Simulation summary

ordered In₀.₇₅Ga₀.₂₅P₀.₇₅As₀.₂₅ (space group Cm) | DFT-PBE | lattice constant a 13.83 Å | lattice constant b 4.170 Å | lattice constant c 7.237 Å | density 4.702 g/cm³ | mean distance to the nearest neighbour 2.504 Å | β of the conventional cell 99.91 °
InN (space group F-43m) | AM05 | volume 15.9 Å³/atom; vs lab value: InN (P63mc): volume 15.39 Å³/atom (diffraction)
Mo4Al2CN (space group P-3m1), Zn substituting for Al, 25% Zn | DFT-PBE | lattice constant a 2.953 Å | lattice constant c 13.89 Å | mean distance from the doped site to its 12 nearest neighbours 2.879 Å | change in volume per atom -0.385 %
In7PAs6 (space group R3), Pb substituting for In (site 1 of 3), 1 in 14 | DFT-r2SCAN | lattice constant a 11.44 Å | lattice constant c 10.60 Å | mean distance from the doped site to its 4 nearest neighbours 2.781 Å | change in volume per atom 1.815 %
(112̄0) Mg₃P₂ surface (space group P3̄m1), 6.2 Å thick film | DFT-PBEsol | ionization energy 4.66 eV
BN, sheet | DFT (LDA) | electron affinity 1.59 eV
(100) Hg₃S₂Se surface (space group I4̄m2), 4.2 Å thick film | DFT-PBEsol | ionization energy 5.38 eV
cubic Laves phase LuAl2 (space group Fd-3m), neutral Lu vacancy, 24-atom cell | DFT-PBEsol | density of states within about 0.4 eV of the Fermi level 0.436 states/eV per atom
(112̄0) HfZrCN surface (space group P3m1), 6.4 Å thick film | DFT-PBE | density of states within about 0.2 eV of the Fermi level 0.521 states/eV per atom
(112̄0) InSc₂N₃ surface (space group P3m1), 3.4 Å thick film | DFT (LDA) | mean distance to the nearest neighbour 1.981 Å | distance between the film's outermost nuclei 1.847 Å | shortest distance between two atoms 1.968 Å
(112̄0) B₂NP surface (space group P3m1), 8.6 Å thick film | DFT-PBEsol | electron affinity 3.98 eV
ZnTlGaO4 (space group R3m), Au substituting for Zn, 1 in 4 | DFT-PBEsol | substitution energy 4.40 eV